Calculated properties

Q: What does GGA-PBE give for Hf2CoPd2Si4 (Imm2, no. 44)?
A: The calculated band gap is 0.00 eV.

Task: estimate the GGA-PBEsol result for CuInAsCl (I212121, no. 24) (ε_biax = +1% in the (100) plane).
Answer: calculated band gap 0.00 eV

Task: estimate the DFT-LDA result for WSSe (P-3m1, no. 164).
Answer: calculated band gap 0.64 eV
Experimentally, WSSe (P3m1) has an optical gap of 1.84 eV (film, 1 layer, photoluminescence band centre).

Task: estimate the HSE03 result for an isolated sheet of HfSSe (constrained to the MoSSe lattice).
Answer: calculated band gap 0.00 eV

Task: estimate the GGA-PBE result for SrSc2PbO6 (P4/mmm, no. 123) (external pressure of 2 GPa).
Answer: calculated band gap 0.00 eV

Task: estimate the PBE+D3(BJ) result for ordered Mg0.5Zn0.5Te (P3m1, no. 156) (ε_biax = +1.6% in the (0001) plane).
Answer: calculated band gap 1.24 eV

Q: What does r2SCAN meta-GGA give for fluorite CdF2?
A: The calculated band gap is 3.63 eV.
In experiments on CdF2 (Fm-3m), the band gap is 8.0 eV (approximate value).

Q: What does r2SCAN+rVV10 give for AlInO3 (R3c, no. 161)?
A: The calculated band gap is 3.07 eV.

Task: estimate the HSE06+D3(BJ) result for Cu3PS4 (P21).
Answer: calculated band gap 0.00 eV

Task: estimate the GGA-PBEsol result for ReO3-type WO3 (ε_biax = -1% in the (110) plane).
Answer: calculated band gap 0.41 eV
Experimentally, unstrained WO3 (phase not stated) has a band gap of 2.8 eV (indirect, approximate).

Q: What does MS2 give for ZrTi2N3 (Cmcm, no. 63)?
A: The calculated band gap is 0.00 eV.

Q: What does DFT-LDA give for Y2GeSiO7 (Cm)?
A: The calculated band gap is 4.23 eV.